First-principles data

Task: estimate the DFT (LDA) result for an isolated sheet of Sb2Se3 [No. 62] (1 layer).
Answer: IP 5.3 eV
Measurements on Sb2Se3 (orthorhombic, Pbnm setting, Pnma) find an ionisation energy of 5.13 eV ((100) face, XPS valence band edge and secondary electron cut-off).

Task: estimate the DFT (LDA) result for the (110) surface of zinc-blende GaN [F-43m] (6.4 Å film).
Answer: IP 6.1 eV
Experiment gives GaN (P63mc) an ionisation energy of 7.5 eV (p-type; sum of electron affinity and band gap).

Q: What does HSEsol give for an isolated sheet of AlGaTeSe (remark: doubtful)?
A: The IP is 5.9 eV.

Q: What does DFT-PBEsol give for the ordered Sn0.5Ge0.25Si0.25(11-20) surface [No. 160] (4.3 Å film, hydrogen-capped)?
A: The IP is 4.9 eV.

Task: estimate the PBE+D3(BJ) result for the ordered Ga0.5Al0.5P(11-20) surface [No. 156] (5.8 Å film).
Answer: IP 5.6 eV

Task: estimate the r2SCAN+D3(BJ)-ATM result for a sheet of Zr4N4Cl3I (remark: doubtful).
Answer: IP 6.8 eV

Task: estimate the HSE06@PBE result for the (10-10) surface of wurtzite CdTe [P63mc] (7.9 Å film).
Answer: IP 5.7 eV
Measurements on CdTe (F-43m) find an ionisation energy of 5.7 eV.

Q: What does DFT-PBEsol give for the ZnO(100) surface [No. 136] (5.5 Å film)?
A: The IP is 5.4 eV.
Experimentally, ZnO (P63mc) has an ionisation energy of 7.82 eV (photothreshold).

Q: What does DFT-PBE give for the Bi2O2Se(101) surface [No. 139] (3.7 Å film)?
A: The IP is 5.0 eV.
In the lab, Bi2O2Se (I4/mmm) shows an ionisation energy of 5.1 eV (n-type, valence band level).

Task: estimate the HSEsol result for the PbSnSeTe(11-20) surface [No. 160] (6.6 Å film).
Answer: IP 4.7 eV

Task: estimate the DFT-r2SCAN result for the (010) surface of NaCuO2 [C2/m] (5.5 Å film).
Answer: IP 5.4 eV

Task: estimate the DFT-PBEsol result for the CdHgSTe(11-20) surface [No. 156] (8.7 Å film).
Answer: IP 5.5 eV